Simulation summary

tetragonal U$_2$Ir$_2$In(100) (#127), 11.4 Å thin film; HSE06; calculated E$_g$: 0.00 eV
monoclinic InGa$_5$N$_6$(100) (#5), 9.7 Å thin film; HSE06; calculated E$_g$: 2.39 eV
rhombohedral Cr$_2$HfVN$_4$ (#160); HSE06; calculated E$_g$: 0.00 eV
TaNbZn2 (P4mm); HSE03; calculated E$_g$: 0.00 eV
orthorhombic ZrSnS$_2$Se$_2$ (#31), freestanding sheet, layer count 2; HISS; calculated E$_g$: 0.83 eV
BaZnAl$_3$, (100)-oriented film, approximately 13 Å thick, with Ga on the outermost Zn sites; HISS; calculated E$_g$: 0.00 eV
orthorhombic ordered AlAs$_{0.8}$Sb$_{0.2}$ (#44); HSE06; calculated E$_g$: 1.53 eV
Sr$_2$BiI, (11$\bar{2}$0)-oriented film, ~10 Å thick, indexed on the ordered crystal's axes, outermost Bi replaced by P; PBEsol; calculated E$_g$: 1.10 eV
orthorhombic gallium tantalate(100) (#33), 8.4 Å thin film; HSE12; calculated E$_g$: 4.67 eV; vs experiment: bulk GaTaO4 (P2/c): band gap 4.61 eV (powder, diffuse reflectance)
tetragonal Na$_2$PdH$_4$ (#139); HISS; calculated E$_g$: 4.00 eV
orthorhombic Co$_2$NiAl$_3$ (#65); PBEsol+DMFT; calculated E$_g$: 0.00 eV
AuBiO$_2$, (001)-oriented film, ~12 Å thick, indexed on the ordered crystal's axes, outermost Bi replaced by Sb; HISS; calculated E$_g$: 2.62 eV
2H-CdI2 (P-3m1), sheet, 2 layers; LDA+SOC; calculated E$_g$: 1.83 eV; vs experiment: CdI2 (P-3m1): band gap 3.48 eV (an indirect gap, at 77 K, by optical absorption, on a single crystal)
monoclinic TiNb$_{10}$(001) (#12), 18.5 Å thin film; r2SCAN; calculated E$_g$: 0.00 eV
orthorhombic strontium orthosilicate (#70); HISS; calculated E$_g$: 6.55 eV
monoclinic ZnYInGeN$_4$ (#5); TPSSh; calculated E$_g$: 1.96 eV
tetragonal ZrCrB (#129); LDA (VWN); calculated E$_g$: 0.00 eV
tetragonal Ta$_8$Mo(100) (#139), 14.7 Å thin film; r2SCAN; calculated E$_g$: 0.00 eV
rhombohedral MgLu$_2$TiO$_6$(11$\bar{2}$0) (#148), 10.9 Å thin film; r2SCAN; calculated E$_g$: 3.64 eV
trigonal Ti$_3$Pt$_2$NiGe$_3$ (#156); HSE06; calculated E$_g$: 1.19 eV
TiRu6Si5 (Cmmm), (010) surface, 6.2 Å film; r2SCAN; calculated E$_g$: 0.00 eV
hexagonal La$_2$Ni$_2$GeSi(11$\bar{2}$0) (#187), 8.1 Å thin film; HISS; calculated E$_g$: 0.00 eV
rhombohedral NbV$_2$C$_2$(11$\bar{2}$0) (#166), 7.5 Å thin film; HSE06; calculated E$_g$: 0.00 eV
HgP2 (P43212), (001) surface, 14.7 Å film; HISS; calculated E$_g$: 2.22 eV
trigonal ordered Mg$_{0.25}$Zn$_{0.75}$Te (#156); PBEsol; calculated E$_g$: 1.28 eV; vs experiment: Mg0.25Zn0.75Te (alloy, F-43m): band gap 2.4 eV (UV-vis-NIR transmittance)
orthorhombic silver antimony sulfide (#62); HSEsol+SOC; calculated E$_g$: 1.85 eV; vs experiment: AgSbS2 (miargyrite, monoclinic, Cc): band gap 1.72 eV (powder, diffuse reflectance spectroscopy)
W3MoS8 (Pm), sheet, 2 layers; r2SCAN+D3(BJ); calculated E$_g$: 1.40 eV; vs experiment: Mo0.25W0.75S2 (alloy, P63/mmc): band gap 2.27 eV (1 layer, 300 K, scanning tunnelling spectroscopy)
tetragonal BaCdAsF (#129); PBEsol; calculated E$_g$: 0.90 eV
tetragonal SrRhCoSi$_2$(100) (#119), 8.0 Å thin film; LDA; calculated E$_g$: 0.00 eV
triclinic Ag$_2$PdSnF$_8$(110) (#2), 7.5 Å thin film; HSE06; calculated E$_g$: 3.12 eV
β-bismuth ferrite(001), 10.7 Å thin film; PBEsol (remark: not the ground state); calculated E$_g$: 0.00 eV
Ta2Pt4Ni3 (C2/m); SG4; calculated E$_g$: 0.00 eV